{"formula": "BN", "sg": "P-6m2", "case": "at 3 GPa", "xc": "rev-vdW-DF2", "volume [Å³ per atom]": 8.3, "lab value": "BN (F-43m) at ambient pressure: volume = 5.91 Å³/atom (diffraction)"}
{"formula": "scandium niobium silicide (ScNbSi)", "sg": "P4/nmm", "xc": "optB88-vdW", "volume [Å³ per atom]": 18.6}
{"formula": "scandium gold carbide (ScAuC₂)", "sg": "Amm2", "xc": "DFT-HSE06", "volume [Å³ per atom]": 13.8}
{"formula": "rhombohedral Sb2Te3", "sg": "R-3m", "xc": "MACE-MPA-0+D3(BJ) (machine-learned potential)", "volume [Å³ per atom]": 31.5, "lab value": "volume = 31.97 Å³/atom (302 K, diffraction)"}